DFT results

## Mo4S5Se3 in Pm, -2.4% biaxial strain parallel to (001)
PBE+D3(BJ) results
cell parameter a: 5.395 Å
cell parameter along the b axis: 3.119 Å
lattice parameter c: 12.52 Å
mass density: 6.155 g/cm3
mean nearest-neighbor separation: 2.415 Å
shortest S–X distance (X in the first shell): 2.380 Å

## hcp elemental cadmium, under biaxial strain of -4.5% in the (10-10) plane, other dimensions fixed
CHGNet 0.3.0 (machine-learned potential) results
min. optical phonon freq. at Γ (imag. as negative): 16.70 cm^-1

## ZrSnSe4 in Cmmm, at 3 GPa
PBEsol results
mean atomic volume: 25.4 Å^3/atom

## Mn2SnTiO6 in R3
PBE results
mean atomic volume: 11.7 Å^3/atom

## GST225 (Ge2Sb2Te5) in Cm, +1.2% biaxial strain parallel to (100)
PET-OMAD-S (machine-learned potential) results
mean atomic volume: 30.4 Å^3/atom

## copper(I) arsenide (Cu3As) in I-43d, [001] axis strained uniaxially by -2.25%
LDA results
computed bandgap: 0.00 eV

## Cd2AsCl in P3m1
PBEsol results
remark: without LO-TO splitting
highest Γ-point phonon frequency: 210 cm^-1

## NaGa4 in I4/mmm, [001] axis strained uniaxially by +1%
r2SCAN results
mean atomic volume: 19.9 Å^3/atom
observed: unstrained NaGa4 (I4/mmm): volume 20.17 Å³/atom (diffraction)

## W2Zr2Se7Te in P3m1
PBE results
average DOS within approximately ±0.4 eV of the Fermi level: 0.306 states/eV per atom

## CoNiCu in P3m1, [1-100] axis strained uniaxially by -2%
PBE results
average lateral strain: 0.648 %

## Pb2ZrNbO6 in P4mm, under biaxial strain of +2.4% in the (001) plane, other dimensions fixed
r2SCAN results
mean nearest-neighbor separation: 2.105 Å
shortest Pb–X distance (X in the first shell): 2.551 Å
maximum distance from Pb to its first-shell neighbors: 2.551 Å

## barium monosulfide (BaS) in P6_3/mmc, [1-100] axis strained uniaxially by +1.6%
PBE+D3 results
min. optical phonon freq. at Γ (imag. as negative): 47.85 cm^-1

## WSeTe, free-standing 2D crystal
HSE06 results
computed bandgap: 1.96 eV

## MoReS4, free-standing 2D crystal, strained +2.4% along both in-plane axes
r2SCAN results
E_vac − EF: 4.55 eV

## Ga5BN4As2 in P3m1
optB88-vdW results
enthalpy of formation: -0.28 eV per atom

## BiAlO3 in R3m, at 2.5 GPa
PBEsol results
hole effective mass (harmonic mean over directions): 1.394 m_e

## SrIn2P2 in P6_3/mmc
PBEsol results
enthalpy of formation: -0.61 eV per atom

## AlBN2 in P-62m
LDA results
enthalpy of formation: -1.21 eV per atom

## BaSrNI in R3m
PET-OMAD-S (machine-learned potential) results
enthalpy of formation: -1.19 eV per atom

## CdInGaSe4 in I-4, -4.5% biaxial strain in the (110) plane, other dimensions held
r2SCAN results
mean nearest-neighbor separation: 2.447 Å
shortest Se–X distance (X in the first shell): 2.383 Å
maximum distance from Se to its first-shell neighbors: 2.629 Å

## Ni2AgCuAl2 in Amm2, +2.4% biaxial strain parallel to (001)
EAM (force field) results
remark: doubtful: it relaxed to a cell whose proportions differ from the given one's by over 8%
mean atomic volume: 17.0 Å^3/atom

## ZrMo2O8, sheet, +1% biaxial strain in its plane
PBE results
remark: doubtful
hole effective mass (harmonic mean over directions): 5.732 m_e

## ScIn2YN4 in C2/m
PBEsol results
computed bandgap: 1.88 eV

## germanium(II) sulfide (GeS) in R3m, -1.5% biaxial strain parallel to (0001)
RPBE results
remark: doubtful: it relaxed to a cell whose proportions differ from the given one's by over 8%
E(ε) − E(0): 2.526 meV atom⁻¹
mean biaxial stress (tension positive): -1.069 GPa

## Rb2AgSb in Cmcm, +1.6% biaxial strain in the (100) plane, other dimensions held
LDA results
hole effective mass (harmonic mean over directions): 1.733 m_e

## Ti3CN2 in C2/c
PBE results
enthalpy of formation: -1.53 eV per atom

## AgCoO4 in Amm2
PBE results
computed bandgap: 0.00 eV

## PdNiSi4 in R-3m
PBE results
remark: without LO-TO splitting
highest Γ-point phonon frequency: 335 cm^-1

## B1 magnesium monoxide
WC results
hole effective mass (harmonic mean over directions): 0.857 m_e

## Sb2SSeTe, free-standing 2D crystal
PBE+D3(BJ) results
remark: doubtful
conduction band minimum below the vacuum level: 3.90 eV

## Ag5CuSn2 in Pm, +1% biaxial strain in the (001) plane
PBE results
remark: doubtful
perpendicular strain ε⊥ along the (001) normal: -1.112 %

## Nb2AsP in Cm, [001] axis strained uniaxially by -2%
PBEsol results
maximum distance from As to its first-shell neighbors: 2.601 Å
average lateral strain: 0.694 %